## orthorhombic FePtPdNi [Pmmm], Al_{Pt}, x_Al = 25%
DFT (r2SCAN) results
DOS near EF (about ±0.4 eV): 0.679 states/eV per atom
spin polarization near the Fermi level: -59.34 %
M_tot per cell: 18.13 μB
largest single-site spin moment (m_max): 3.317 μB

## orthorhombic ordered Ge0.25Si0.75O2 [Cmmm], Vac_{O}^{0} (site 3 of 3), supercell of 24 atoms
DFT-PBE results
computed largest eigenvalue gap in the neighborhood of the Fermi level: 3.490 eV
computed HOMO-LUMO gap: 3.490 eV

## orthorhombic TaNb2VO8 [C222]
DFT-PBEsol results
DOS near EF (about ±0.4 eV): 0.381 states/eV per atom
spin polarization near the Fermi level: -16.52 %
largest single-site spin moment (m_max): 1.901 μB

## Si2N2O [Cmc21], (010) surface, 11.1 Å film
DFT (r2SCAN) results
electron affinity (EA): 3.1 eV

## PdSeS [Pca21], (100) surface, 5.8 Å film
hybrid DFT (HSE06) results
electron affinity (EA): 4.5 eV

## trigonal ordered Sn0.5Si0.5C [P3m1]
HSE06@PBE results
computed largest eigenvalue gap in the neighborhood of the Fermi level: 1.552 eV
computed HOMO-LUMO gap: 1.552 eV

## rhombohedral B2NP(11-20) slab [R3m], 8.7-Å-thick slab
DFT-PBE results
computed E_gap: 0.3 eV

## AlN [F-43m]
RPBE results
computed lowest direct bandgap: 4.148 eV
measured: AlN (F-43m): smallest direct gap = 5.93 eV (film, spectroscopic ellipsometry)

## tetragonal Ge(001) slab [P43212], 7.1 Å layer with hydrogen surface passivation
DFT-PBE results
ionization energy: 5.2 eV

## orthorhombic CoNi3Si8 [Cmmm], Vac_{Ni}^{0} (site 2 of 2), 24-atom host supercell, chemical potentials taken from the elemental phases
DFT-PBEsol results
formation energy: 2.8 eV

## trigonal LuF3 [P-3c1]
DFT-PBEsol results
lattice parameter a: 6.646 angstrom
cell length c: 6.841 angstrom
crystallographic density Dx: 8.831 g/cm³
average nearest-neighbor distance ⟨dNN⟩: 2.252 angstrom
shortest nearest-neighbor distance: 2.222 angstrom
measured: LuF3 (Pnma): density = 8.33 g/cm³

## cubic ZrSi2N4 [Fd-3m]
DFT-PBEsol results
highest Γ-point phonon frequency of the simulation cell: 941.8 cm^-1

## rutile MgF2(100) slab [P42/mnm], 11.7-Å-thick slab
DFT-PBEsol results
ionization energy: 9.5 eV

## tetragonal Sr2NiTeO6 [I4/m], K_{Sr}, on 1 of 10 sublattice sites
r2SCAN+rVV10 results
remark: not the ground state; doubtful: the moment doesn't fit the electron count, so bands are partly filled on this k-mesh
M_tot per cell: 10.85 μB
largest single-site spin moment (m_max): 1.736 μB

## monoclinic Hf3ZrS5Se3 [Pm], Vac_{S}^{0} (site 4 of 5), supercell of 24 atoms
PBE+D3(BJ) results
remark: doubtful: the moment doesn't fit the electron count, so bands are partly filled on this k-mesh
M_tot per cell: 1.541 μB
largest single-site spin moment (m_max): 0.190 μB

## Janus SnSSe
HSE06@PBE results
computed E_gap: 1.4 eV
measured: SnSSe (alloy, P-3m1): band gap = 1.59 eV (nanostructure, diffuse reflectance)

## rhombohedral AlCu(11-20) slab [R-3m], 6.9-Å-thick slab
DFT (LDA) results
work function: 4.4 eV

## La2Y3LuO9 [Cm], neutral Y vacancy (site 2 of 3), 30-atom cell
DFT-PBE results
avg. 1NN radial relaxation around the defect (+ outward, − inward): 0.266 angstrom
largest displacement magnitude among host-lattice atoms: 0.557 angstrom

## CsCl-type RuAl(110) slab, 6.3-Å-thick slab
DFT-PBE results
DOS near EF (about ±0.2 eV): 0.929 states/eV per atom

## hexagonal Ru2B3 [P63/mmc], Vac_{Ru}^{0}, supercell of 40 atoms
DFT (r2SCAN) results
DOS near EF (about ±0.4 eV): 0.196 states/eV per atom

## tetragonal ordered Cd0.5Hg0.5I2 [P-4m2], Te_{I} (next to 2 Cd), x_Te = 6.25%
PBE+D3(BJ) results
lattice parameter a: 4.386 angstrom
cell length c: 12.39 angstrom
doped-site bond distance d_avg, averaged over the 2 nearest neighbours: 2.768 angstrom
ΔV/V (per-atom volumes): -1.436 %

## Hf2SSe2Te [Pm], neutral Se vacancy (site 1 of 2), 24-atom cell
DFT (r2SCAN) results
DOS near EF (about ±0.4 eV): 0.321 states/eV per atom

## tetragonal SrCdSbF(100) slab [P4/nmm], 4.4-Å-thick slab
PBE+D3(BJ) results
electron affinity (EA): 3.2 eV

## trigonal CaH12O6I2 [P321], Se_{I}, on 1 of 4 sublattice sites
DFT-PBEsol results
M_tot per cell: 0.999 μB
largest single-site spin moment (m_max): 0.436 μB